DFT results

When Th3Y4KAs6Te2 [R-3m, No. 166] is calculated with DFT-r2SCAN, the cell volume per atom is 28.0 Å^3/atom.
We ran DFT-r2SCAN on Mg26SiTe27 [R3m, No. 160] and found that its cell volume per atom is 33.6 Å^3/atom.
When In2MgSe4 [I-4, No. 82] is calculated with r2SCAN+rVV10, the enthalpy of formation is -0.91 eV/atom.
When a Cu3LaAs2(01-11) slab [P-3m1, No. 164] is calculated with DFT-r2SCAN, the surface formation energy is 0.68 J/m2.
When a neutral N vacancy in Nb3Zr13N16 [Pm-3m, No. 221] (N-rich) is calculated with DFT-PBEsol, the ΔEf is 1.14 eV.
When Sn2GeO6 [P42/mnm, No. 136] is calculated with DFT-HSE06, the calculated bandgap energy is 3.03 eV.
When WYSbO6 [P212121, No. 19] is calculated with DFT-HSE06, the calculated bandgap energy is 3.62 eV.
We ran r2SCAN+rVV10 on Sm2(O2)(SeO3)2·2H2O [P21/c, No. 14] and found that its cell volume per atom is 12.5 Å^3/atom.
When SrRhAs [P213] is calculated with DFT-r2SCAN, the shear elastic modulus is 20 GPa and the elastic modulus is 56 GPa.
We ran DFT-r2SCAN on an Ir6W(21-30) slab [P63/m, No. 176] and found that its surface formation energy is 2.82 J/m2.
We ran DFT-r2SCAN on an AgCa2IO6(011) slab [Pnnm, No. 58] (remark: may be polar) and found that its surface formation energy is 0.97 J/m2.
We ran r2SCAN+rVV10 on BaHgSe2 [Pnma] and found that its magnetic moment is 0.00 μ_B/atom.
We ran DFT-r2SCAN on BiLiSe2 [R-3m, No. 166] and found that its electronic contribution to the dielectric constant from r2SCAN is 10.75.
When the (11-1) surface of Lu2PtGe6 [C2/m] is calculated with DFT-r2SCAN, the surface formation energy is 1.09 J/m2.
We ran DFT-r2SCAN on SnIn2Co [P42/mnm, No. 136] and found that its shear elastic modulus is 25 GPa and its elastic modulus is 66 GPa.
When AlNb2Sc2C2Cl [P-6m2, No. 187] is calculated with DFT-r2SCAN, the crystal elongation from the Wulff construction is 1, the equilibrium crystal shape (ECS) flatness is 3.29, the surface area fraction of the dominant form on the equilibrium crystal shape is 64 %, the Wulff-shape surface energy Σγ_hkl A_hkl/ΣA_hkl is 0.96 J/m2, the formation energy ΔEf for a 5 nm crystallite is -0.835 eV/atom and the ECS sphericity is 0.71.
We ran r2SCAN+rVV10 on the (021) surface of ZnSnSbP [Cc] and found that its surface formation energy is 0.68 J/m2.
We ran an estimate of Ce³⁺'s light (PBEsol ΔSCF and a learned potential's force constants) on Ga2ScLu3Sr9O18 [P-3c1, No. 165] and found that its estimated Stokes shift for trivalent cerium is 0.19 eV and its estimated FWHM of each of the two Ce³⁺ emission bands at 300 K is 188 meV.
We ran DFT-r2SCAN on TcNbTi [I4mm, No. 107] and found that its cell volume per atom is 16.0 Å^3/atom.
When Ru3B2 [P-62m] is calculated with DFT-r2SCAN, the B0 is 315 GPa.
When Sc2Ac2PbS7 [Cmc21, No. 36] is calculated with r2SCAN+rVV10, the mass density is 5.32 g/cm^3 and the cohesion energy is 5.46 eV/atom.
We ran r2SCAN+rVV10 on Cd2Zn2(SH)S3Br [P21/m] and found that its magnetic moment is 0.00 μ_B/atom.
When CoLuTlTeO7 [Imma, No. 74] is calculated with r2SCAN+U, the enthalpy of formation is -1.79 eV/atom.
We ran DFT-r2SCAN on AlCoTa [Imma, No. 74] and found that its shear elastic modulus is 121 GPa and its elastic modulus is 300 GPa.